Simulation summary

- HfZrTa2Si2 (I4mm): hybrid DFT (HSE06) wavenumber of the lowest-lying optical phonon at the Brillouin zone centre (negative if imaginary) 112.8 cm-1
- tetragonal ZnSn3 (I4/mmm, No. 139): hybrid DFT (HSE06) (remark: doubtful: it relaxed to a cell whose proportions differ from the given one's by over 8%) mean atomic volume 24.8 Å³/atom
- rhombohedral ordered In0.6Ga0.2Al0.2N (R3m, No. 160), (10-10) biaxial strain, ε = +3%: GFN1-xTB (tight binding) (remark: without LO-TO splitting) highest-frequency Γ mode without LO–TO splitting 488 cm-1
- CsRbLi2Se2 (P4mm): SG4 hole eff. mass (directional harmonic avg.) 0.871 m_0, VRH shear modulus G 12.71 GPa, VRH-averaged elastic modulus E 31.38 GPa, elastic stiffness c11 42.49 GPa, elastic stiffness c12 9.32 GPa
- zinc blende ZnSe, at a pressure of 2 GPa: DFT (r2SCAN) lattice parameter a 5.611 angstrom, theoretical density 5.426 g/cc, mean NN distance 2.430 angstrom, minimum first-shell distance around Se 2.430 angstrom, maximum first-shell Se–neighbour separation r_max 2.430 angstrom, relative volume change -2.828 %; vs observed: ZnSe (F-43m) at ambient pressure: density = 5.27 g/cm³ (Irtran 4); ZnSe (sphalerite, F-43m) at ambient pressure: a = 5.668 Å (298 K)
- cubic ordered NaBa0.25Sr0.75As (P-43m, No. 215): r²SCAN+SOC (remark: doubtful) hole eff. mass (directional harmonic avg.) 2.035 m_0
- epsilon-Ag3Sn (Pmmn, No. 59), (001) biaxial strain, ε = -1%: SCAN+rVV10 DOS within ~0.2 eV of EF 0.260 states/eV per atom, strain energy per atom 1.658 meV per atom, mean in-plane stress (negative in compression) -1.490 GPa
- TaWAs2 (Imm2): DFT (LDA) (remark: without LO-TO splitting) highest-frequency Γ mode without LO–TO splitting 286 cm-1
- La2AlGa (Amm2): MACE-MPA-0 (machine-learned potential) wavenumber of the lowest-lying optical phonon at the Brillouin zone centre (negative if imaginary) 58.24 cm-1
- K6O2S (P-31m), at 6 GPa: hybrid DFT (HSE06) calculated electronic band gap 2.85 eV
- orthorhombic BeMn2O3 (Imm2, No. 44): DFT-PBEsol (remark: not the ground state) calculated electronic band gap 0.00 eV
- tetragonal Rh2Au3 (I4/mmm, No. 139): WC (remark: doubtful: it includes the strain energy of another functional's geometry) formation energy 0.22 eV per atom
- Pb3SnTe4 (R-3m): hybrid DFT (HSE06) formation energy -0.42 eV per atom
- tetragonal Ba2HgP2 (I4/mmm, No. 139): LAK hole eff. mass (directional harmonic avg.) 0.515 m_0
- geversite (platinum diantimonide), (001) biaxial strain, ε = -1.5%: DFT-PBEsol (remark: without LO-TO splitting) highest-frequency Γ mode without LO–TO splitting 201 cm-1; vs observed: unstrained PtSb2 (Pa-3): highest zone-centre phonon = 202 cm⁻¹ (single crystal, 295 K, far-infrared reflectivity)
- rhombohedral Li3LuBr6 (R3, No. 146): DFT-PBEsol hole eff. mass (directional harmonic avg.) 0.886 m_0, VRH shear modulus G 12.19 GPa, VRH-averaged elastic modulus E 31.36 GPa, elastic stiffness c11 39.83 GPa, elastic stiffness c12 15.97 GPa